First-principles data

According to GGA-PBE, kyanite (Al2SiO5) (remark: doubtful: it includes the strain energy of another functional's geometry) has a heat of formation of -2.84 eV atom⁻¹. In the lab, Al2SiO5 (P-1) shows a formation enthalpy of -2593.1 kJ/mol (kyanite, 298 K). At the PET-MAD-S 1.6+D3(BJ) (machine-learned potential) level, InB3N2P2 (P2_1/m) shows a heat of formation of -0.06 eV atom⁻¹. At the GGA-PBE level, Al2YLaO6 (R32) shows a heat of formation of -3.30 eV atom⁻¹. At the GGA-PBE level, NaCl-type lutetium monosulfide (remark: doubtful: it includes the strain energy of another functional's geometry) shows a heat of formation of -1.89 eV atom⁻¹. As measured, it has a formation enthalpy of -416.6 kJ/mol (powder, 298 K, Knudsen effusion mass spectrometry with Gibbs-Duhem integration). According to RPBE, VTiTaHfSi8 (Cm) (remark: doubtful: it includes the strain energy of another functional's geometry) has a heat of formation of -0.34 eV atom⁻¹. At the PET-OMat-S (machine-learned potential) level, AlCrB3 (Cm) shows a heat of formation of -0.10 eV atom⁻¹. At the rev-vdW-DF2 level, orthorhombic ruthenium ditelluride (remark: doubtful: it includes the strain energy of another functional's geometry) shows a heat of formation of -0.29 eV atom⁻¹. When RuTe2 (Pa-3) is measured, the formation enthalpy is -121.1 kJ/mol (powder, 298.15 K, Knudsen effusion mass spectrometry at 860-1030 K). At the LDA level, Cd2SeSO8 (Pm) shows a heat of formation of -1.26 eV atom⁻¹. According to PBE+D3, ordered GaTe0.5Se0.5 (P3m1) has a heat of formation of -0.46 eV atom⁻¹. According to GGA-PBE, CoMnP (P-62m) has a heat of formation of -0.63 eV atom⁻¹. At the r²SCAN+rVV10 level, Sr5Si2Se (P4/mmm) (remark: doubtful: it includes the strain energy of another functional's geometry) shows a heat of formation of -0.72 eV atom⁻¹. According to WC, Pt3ZnS6 (Cmmm) (remark: doubtful: it includes the strain energy of another functional's geometry) has a heat of formation of -0.46 eV atom⁻¹.